rock-salt silver chloride
functional: HSE06
calculated widest gap near the Fermi level: 2.412 eV
calculated gap between filled and empty levels: 2.412 eV
measured: band gap 3.25 eV (indirect)

Co$_6$Hf$_2$Si$_6$Zr (space group Fmmm), Ga substitutional on Si (site 2 of 2), 1/18 substitution
functional: r2SCAN+rVV10
density of states within about 0.4 eV of the Fermi level: 0.479 states/eV per atom

AlGaIn2Te4(100) slab (space group C2, No. 5), 10.5 Å film
functional: WC
remark: doubtful: the cells may differ in a second way, such as a distortion that only some of them made, so their differences needn't come from the stated change
electron affinity: 4.70 eV

Si$_3$Zr$_5$ (space group Fmmm), Ge substitutional on Si (9-fold site), 1/12 substitution
functional: HSEsol
density of states within about 0.4 eV of the Fermi level: 0.677 states/eV per atom

LaPdIn4 (space group P21/m), Ga substituting for In (6-fold site), 1 in 16
functional: r2SCAN+D3(BJ)
substitution energy: 0.33 eV

Al$_4$O$_{11}$SSc$_4$ (space group P1), well-separated dopants
functional: RS-DDH
calculated widest gap near the Fermi level: 6.120 eV
calculated gap between filled and empty levels: 6.120 eV

MoW$_2$ (0 0 1) (space group I4/mmm), thickness t = 9.4 Å
functional: HSE03
work function: 4.08 eV

Pt$_4$S$_4$SeTe$_3$ (space group Cm)
functional: vdW-DF3-opt1
calculated gap between filled and empty levels: 0.000 eV

Au4Ag3Sn2 (space group C2/m), (110) surface, 7.7 Å film
functional: HSE06
calculated band gap: 0.00 eV

AgCa$_2$ (space group P$\bar{6}$2m)
functional: PBEsol
remark: doubtful
density of states within about 0.2 eV of the Fermi level: 0.713 states/eV per atom

Cd$_2$GeSe$_4$ (space group I$\bar{4}$), As substitutional on Se, 1/20 substitution
functional: LDA
net spin moment of the cell: 1 μB
largest spin moment on one atom: 0.700 μB

ZrTe, Cl substituting for Te in a sheet, 1 in 18
functional: r2SCAN+SOC
remark: doubtful: it includes the strain energy of another functional's geometry
substitution energy: 0.14 eV

AlGaInP$_3$ (0 1 0) (space group Cc), thickness t = 11.9 Å
functional: HISS
ionization potential: 6.08 eV

N$_2$S$_2$Sr$_5$ (space group C2/m)
functional: PBEsol
volume: 24.4 Å³ per atom

SnZnS2 (space group P63mc), sheet, 3 layers
functional: MS0
calculated band gap: 0.00 eV

Ag$_2$Mg$_4$Sr (0 0 1) (space group P4$_2$/mnm), thickness t = 4.6 Å
functional: vdW-DF-C09
remark: doubtful
density of states within about 0.2 eV of the Fermi level: 0.481 states/eV per atom

Zn4SeS3 (space group Cm)
functional: DD-r2SCANH
calculated band gap: 3.54 eV

FeKMo$_2$O$_8$ (space group P$\bar{3}$), neutral Fe on the Mo site, 36 atoms per supercell
functional: LDA+U
net spin moment of the cell: 17 μB
largest spin moment on one atom: 4.117 μB

MgMnP (space group P4/nmm), Sn substitutional on Mg, 1/8 substitution
functional: HSE06
density of states within about 0.4 eV of the Fermi level: 0.201 states/eV per atom
spin polarisation near the Fermi level: -83.58 %
net spin moment of the cell: 32 μB
largest spin moment on one atom: 4.005 μB

FeK$_4$O$_{12}$OsRu$_2$ (space group R3m)
functional: GAM
remark: doubtful: it includes the strain energy of another functional's geometry
energy of formation: -0.94 eV per atom

La$_3$O$_6$Y (space group R$\bar{3}$), Pb substitutional on Y (site 1 of 2), 1/4 substitution
functional: PBEsol
net spin moment of the cell: 1 μB
largest spin moment on one atom: 0.194 μB

Rh$_3$W (space group P6$_3$/mmc), Fe substitutional on W, 1/6 substitution
functional: HSE06
remark: doubtful
substitution energy: 0.14 eV

CoNi5 (space group P4/mmm), (110) surface, 5.2 Å film
functional: HSE06
remark: doubtful: the run may have ended in a false, metastable or unconverged electronic or spin state
work function: 4.32 eV

MnGa4 (space group R-3m), Pd substituting for Mn, 1 in 6
functional: r²SCAN
density of states within about 0.4 eV of the Fermi level: 0.366 states/eV per atom
spin polarisation near the Fermi level: 26.09 %
net spin moment of the cell: 1.867 μB
largest spin moment on one atom: 2.297 μB

GeSSe$_3$Zr (space group Cmc2$_1$), Ta substitutional on Zr, 1/6 substitution
functional: rVV10
remark: doubtful
net spin moment of the cell: 0.222 μB
largest spin moment on one atom: 0.089 μB

LuPO4 (space group I41/a), Mg substituting for Lu, 1 in 4
functional: r²SCAN
net spin moment of the cell: 1 μB
largest spin moment on one atom: 0.091 μB

BaCaCdSb$_2$ (1 0 0) (space group Cmc2$_1$), thickness t = 4.7 Å
functional: WC
electron affinity: 2.57 eV

GeIrTa (space group Pnma)
functional: OFR2
remark: doubtful: it includes the strain energy of another functional's geometry
energy of formation: -0.45 eV per atom

YAu3 (space group Pmmn), (001) surface, 5.1 Å film
functional: HSE06
remark: doubtful: it includes the strain energy of another functional's geometry
surface energy: 0.80 J/m²

monoclinic lanthanum vanadate, Nb substitutional on vanadium, 1/4 substitution
functional: DD-r2SCANH
calculated widest gap near the Fermi level: 6.230 eV
calculated gap between filled and empty levels: 6.230 eV
measured: LaVO4 (P21/c): optical gap 3.4 eV (roughly, from a Tauc plot that assumes an indirect gap, at room temperature, by diffuse reflectance, on a polycrystal)

chalcopyrite silver gallium selenide, Zn substitutional on Ga, 1/10 substitution
functional: HSE06
remark: doubtful: it includes the strain energy of another functional's geometry
substitution energy: 1.11 eV

Co$_3$Pd, thin film exposing the (0001) face, ca. 8 Å thick, outermost palladium exchanged for tungsten
functional: HSE06
remark: doubtful
work function: 4.98 eV